DFT results

germanium in P4_2/mnm was studied in r2SCAN, where its minimum Ge–Ge interatomic distance equals 2.46 Å.
Within r2SCAN, Sn6Fe6Ti in P6/mmm is found to have a bulk elastic modulus of 111 GPa.
ZnAuMgSc in F-43m was studied in r2SCAN, where its scandium 3d occupation number per atom equals 2.3, its band center ε_3d − E_F of occupied Sc states equals -1.88 eV, its gold 5d occupation number per atom equals 9.7, its band center ε_5d − E_F of occupied Au states equals -5.11 eV, its zinc 3d occupation number per atom equals 10 and its band center ε_3d − E_F of occupied Zn states equals -7.47 eV.
Within r2SCAN+U, V5CaO7 in P2_1/m is found to have a vanadium 3d occupation number per atom of 3.4, a vanadium 3d band centre (filled states only, valence band top at zero) of -2.39 eV, an oxygen 2p occupation number per atom of 5.1 and an oxygen 2p band centre (filled states only, valence band top at zero) of -5.48 eV.
Within r2SCAN, Zn4CuPd3La2 in P-4m2 is found to have a copper 3d occupation number per atom of 9.8, a band center ε_3d − E_F of occupied Cu states of -3.04 eV, a zinc 3d occupation number per atom of 10 and a band center ε_3d − E_F of occupied Zn states of -7.36 eV.
Within r2SCAN, Al4Ga7Zn in P-1 is found to have a second-order elastic constant C11 of 77.9 GPa, a second-order elastic constant C12 of 60.9 GPa, a second-order elastic constant C13 of 65.6 GPa, a second-order elastic constant C22 of 89.9 GPa, a second-order elastic constant C23 of 59.8 GPa and a second-order elastic constant C33 of 86.3 GPa.
Within r2SCAN+rVV10, KMnScTe3 in Cmcm is found to have an electron density-of-states effective mass of 3.4 m0, a N_C (300 K) of 1.6e+20 cm^-3, an energy distance to the next-lowest conduction band with the same spin orientation of 0.00 eV, an effective mass (holes) of 0.74 m0, a valence-band density-of-states effective mass of 0.99 m0 and a N_v at 300 K of 2.5e+19 cm^-3.
Within r2SCAN, Cu2RhSeS2 in C2/m is found to have an ε″ (interband, 0.5 eV) of 24, an ε″ (interband, 0.75 eV) of 15, an ε″ (interband, 1 eV) of 15, an ε″ (interband, 1.25 eV) of 19, an ε″ (interband, 1.5 eV) of 17 and an ε″ (interband, 2 eV) of 12.
Cu3Ag4 in I4/mmm was studied in r2SCAN, where its average Bader charge of Cu equals 0.07 e and its average Bader charge of Ag equals -0.05 e.
Al2Au4TiSc in P4/mmm was studied in r2SCAN, where its aluminum 3p occupation number per atom equals 2.7 and its band center ε_3p − E_F of occupied Al states equals -3.88 eV.
Lu4Sr3O9 in R32 was studied in HSE06, where its theoretical band-gap energy equals 4.71 eV.
CuRh3La2Ge4 in P-4m2 was studied in r2SCAN, where its ε″ (interband, 0.5 eV) equals 98, its ε″ (interband, 0.75 eV) equals 57, its ε″ (interband, 1 eV) equals 31, its ε″ (interband, 1.25 eV) equals 24, its ε″ (interband, 1.5 eV) equals 16 and its ε″ (interband, 2 eV) equals 9.9.
Al2Zn2Ca in I4/mmm was studied in r2SCAN, where its minimum Zn–Zn interatomic distance equals 2.46 Å, its shortest Zn–Al distance equals 2.59 Å and its shortest Ca–Zn distance equals 3.16 Å.
Within r2SCAN+rVV10, Lu(NO3)(OH)2 in P21 is found to have an in-plane electron effective mass of 7.6 m0, an electron density-of-states effective mass of 16 m0, a N_C (300 K) of 1.6e+21 cm^-3, an energy of the next conduction band above the lowest one of 0.00 eV, an effective mass (holes) of 9.8 m0 and an in-plane hole effective mass of 7.6 m0.
Ra3Li4P4 in Immm was studied in r2SCAN, where its average Bader charge of Li equals 0.87 e, its average Bader charge of Ra equals 1.29 e and its average Bader charge of P equals -1.84 e.
Within r2SCAN, NiRh3Zn4 in P4/mmm is found to have a free-carrier plasma energy without interband screening of 5.74 eV, a lowest bare plasma energy over all polarisations of 4.76 eV, a localized surface plasmon resonance quality factor −ε_1/ε_2 at 633 nm of 0.25, a solar absorptance α_s (opaque) of 37 %, a T_lum (film thickness 10 nm) of 30 % and an average interband dielectric loss factor ε″ over the 800–2500 nm band of 24.
calcium titanium oxide in R-3 was studied in r2SCAN, where its mean atomic volume equals 12.1 A^3/atom. Measurements on CaTiO3 (Pnma) find a volume of 11.18 Å³/atom (diffraction).
Pd9Co2Cr in P4/mmm was studied in r2SCAN (remark: metallic, and in good metals electrons carry most of the heat), where its Pugh's ratio B/G equals 3.07, its longitudinal wave velocity equals 4.78 km/s, its speed of sound (transverse waves) equals 2.28 km/s, its mean acoustic wave velocity equals 2.56 km/s, its θ_Debye equals 314 K and its minimum lattice contribution to the thermal conductivity equals 0.88 W/m-K.
Co3PdAl4 in P4/mmm was studied in r2SCAN, where its normalized volume derivative of the magnetic moment, (V/M)(dM/dV) equals 2.38 and its K equals 174 GPa.
Within r2SCAN, La6Ge2Bi in Immm is found to have a minimum Ge–Ge interatomic distance of 2.58 Å, a shortest La–Ge distance of 3.08 Å and a shortest La–Bi distance of 3.43 Å.
ZrIrGa5 in P4/mmm was studied in r2SCAN (remark: metallic, and in good metals electrons carry most of the heat), where its electronic thermal conductivity from the Wiedemann–Franz law at 300 K equals 25 W/m-K, its Pugh's ratio B/G equals 2.47, its longitudinal wave velocity equals 4.65 km/s, its speed of sound (transverse waves) equals 2.38 km/s, its mean acoustic wave velocity equals 2.67 km/s, its θ_Debye equals 309 K and its minimum lattice contribution to the thermal conductivity equals 0.79 W/m-K.
HfMn2Li3Se6 in C2/m was studied in r2SCAN, where its magnetization M equals 0.75 μ_B/atom.
GaSr2Ge in Amm2 was studied in r2SCAN, where its size of the Ge NMR quadrupolar coupling C_Q equals 23.1 MHz and its highest pure quadrupole resonance frequency of germanium equals 3.58 MHz.
Within r2SCAN shifted to the HSE06 gap, Si in P21/m is found to have a RI (long-wavelength limit) of 3.44, an electronic part of the relative permittivity (ε_el) of 11.8, a n at 589 nm of 3.98, a zero-frequency electronic birefringence Δn(0) of 0.181, a birefringence value (Δn) at λ = 589 nm of 0.354 and a direct-transition absorption onset at α = 1 × 10⁴ cm⁻¹ of 2.03 eV. In the lab, Si (Fd-3m) shows a refractive index of 3.5 (mid-infrared). In the lab, Si (diamond, Fd-3m) shows an electronic permittivity of 11.9 (298 K).